Calculated properties

compound, space group, system, method, remark, result, lab value
CdCaBaAs₂, Cmc2₁, in the BaCaCdSb₂ lattice, GW (G₀W₀@r²SCAN), -, calculated smallest direct gap 0.747 eV, -
Bi₂SrS₄, Cmcm, -, PBEsol+D3(BJ), -, calculated smallest direct gap 0.930 eV, -
4H-silicon carbide, -, (101̄0)-plane biaxial strain: -1%, LDA, -, calculated smallest direct gap 3.292 eV, "unstrained SiC (3C, F-43m): smallest direct gap = 5.8 eV (X5v-X1c critical point transition, assigned with band calculation, reflectivity)"
ZnMg₃O₄, C2/m, -, DD-r²SCANH, -, calculated smallest direct gap 7.314 eV, -
ScCu2GaO4, P-3m1, -, HSE, -, calculated smallest direct gap 3.620 eV, -
Al₂ScN₃, I4̄m2, -, HSE, -, calculated smallest direct gap 3.620 eV, -
strontium diphosphate, C2/m, sheared by +2.25% between the [001] and [010] axes, DSH, -, calculated smallest direct gap 9.555 eV, -
SnSi7, Cmm2, -, r²SCANh, -, calculated smallest direct gap 0.812 eV, -
InBi₃Se₃Te₃, R3m, -, optB86b-vdW, -, calculated smallest direct gap 0.655 eV, -
WTa₂O₈, Cm, -, HSE, -, calculated smallest direct gap 3.515 eV, -
SnAg₂MgTe₄, I4̄, -, HSE, -, calculated smallest direct gap 1.131 eV, -
AlIn₃ScN₅, R3m, -, DD-RSH-CAM, -, calculated smallest direct gap 1.651 eV, -
Hf₄SrBa₃O₁₂, Amm2, "(001) plane strained biaxially by +3.6%, remaining dimensions unchanged", r²SCAN, doubtful, calculated smallest direct gap 3.961 eV, -
Sc₃LaO₆, R3̄, -, HSE, -, calculated smallest direct gap 5.754 eV, -
Mg₅S₄Te, I4̄m2, "(001) plane strained biaxially by +2%, remaining dimensions unchanged", HSE, -, calculated smallest direct gap 2.801 eV, -
AlBN2, R3m, -, HSE, -, calculated smallest direct gap 5.213 eV, -
Mg₂Be₂Se₃Te, R3m, +1% [11̄00] uniaxial strain, DD-RSH-CAM, -, calculated smallest direct gap 2.613 eV, -
IGZO, R3m, sheared by +4.5% between the [0001] and [112̄0] axes, GGA-PBEsol, -, calculated smallest direct gap 1.189 eV, "unstrained InGaZnO4 (R-3m): band gap = 3.27 eV (powder, optical gap)"
Zn₂CdTe₃, Cc, -, DD-RSH-CAM, -, calculated smallest direct gap 2.266 eV, -
WAl₂O₆, P3̄1m, (0001)-plane biaxial strain: -3.6%, MGGAC, -, calculated smallest direct gap 3.631 eV, -
InSbS₃, C2/m, (100)-plane biaxial strain: +1%, HSE06+D3(BJ), -, "calculated smallest direct gap 1.811 eV; energy relative to the unstrained cell 1.715 meV/atom; mean in-plane stress, positive in tension 1.171 GPa", -
BaSe₂S, Cc, -, DD-PBE0+SOC, -, calculated smallest direct gap 2.782 eV, -
Ca₂NI, P6₃/mmc, "(101̄0) plane strained biaxially by +3%, remaining dimensions unchanged", B3LYP, -, calculated smallest direct gap 3.653 eV, -
PdKO₆Br, P312, -, sX-LDA, -, calculated smallest direct gap 3.324 eV, -
AlGaInN₃, Cmc2₁, -, HSE, -, calculated smallest direct gap 2.606 eV, -
RbLaSSe, R3m, on the lattice of CsLaSSe, r²SCANh, -, calculated smallest direct gap 3.611 eV, -
HgLiBr₃, C2/m, -, mTASK, -, calculated smallest direct gap 3.251 eV, -
alpha-lithia, -, "(110) plane strained biaxially by +2.4%, remaining dimensions unchanged", r²SCAN-L, doubtful: the result may have an error that comes from the set-up or the analysis, calculated smallest direct gap 5.541 eV, -
In2AlGaAs2Sb2, Pm, -1.5% biaxial strain in the (001) plane, GW (G₀W₀@r²SCAN), -, calculated smallest direct gap 0.555 eV, -
ZnHgMg₂Te₄, Pmm2, -, B1WC, -, calculated smallest direct gap 1.890 eV, -
ThCdF₆, Fm3̄m, -, HSE, -, calculated smallest direct gap 8.220 eV; hole mass (harmonic mean over directions) 0.969 m_e; shear modulus (Hill average) 19.70 GPa; Young's modulus (Hill average) 53.50 GPa; elastic constant C11 142.4 GPa; elastic constant C12 22.77 GPa, -
CdCa₂H₆, Fm3̄m, -, GW (G₀W₀@r²SCAN), -, calculated smallest direct gap 2.096 eV, -